First-principles data

- Na3CuFe2O6 (R-3m): r2SCAN+U computed band gap 0.92 eV
- YSc2NbN4 (I4/mmm): r2SCAN bulk modulus 227 GPa
- LiNbO3-type SnZnO3: r2SCAN+rVV10 magnetic moment 0.00 μB/atom
- Zn2IrRu (P4/mmm): r2SCAN formation energy 0.02 eV/atom
- layered LiRhO2 (R-3m): r2SCAN+rVV10 computed band gap 1.85 eV
- Cd2BaP2 (P-3m1), start: r²SCAN: G₀W₀@r2SCAN least direct gap by G0W0 from r2SCAN 1.54 eV, excess of the least direct gap over the band gap by G0W0 from r2SCAN 0.00 eV [lab value: band gap 1.46 eV (powder, photoluminescence)]
- NbTaN (P31m): r2SCAN volume 13.4 Å³/atom
- MoPO4 (Cmcm): r2SCAN largest atomic moment 1.63 μB, lead of parallel spins over the best other order -83.9 meV per magnetic atom
- InBiBa2O6 (Fm-3m): r2SCAN magnetic moment 0.00 μB/atom
- Mn4KAsS3 (Cmmm): r2SCAN largest atomic moment 3.92 μB, magnetisation 0.00 T, lead of parallel spins over the best other order -455 meV per magnetic atom
- Fe2NaCsO4 (P2_1): PBE magnetic moment 0.00 μB/atom
- Co2CaNaF7 (Imma): r2SCAN+U magnetic moment 0.00 μB/atom
- FeBr2·2H2O (C2/m): r2SCAN+U+rVV10 formation energy -1.03 eV/atom
- PdCo3H (Pm-3m): r2SCAN density 9.56 g/cm³, energy above competing phases 145 meV/atom, cohesive energy 4.02 eV/atom, states at Fermi level 0.58 per eV per atom
- MnLaSbN (P4/nmm): r2SCAN+rVV10 computed band gap 0.00 eV
- PdRhSi (Pnma): r2SCAN volume 13.8 Å³/atom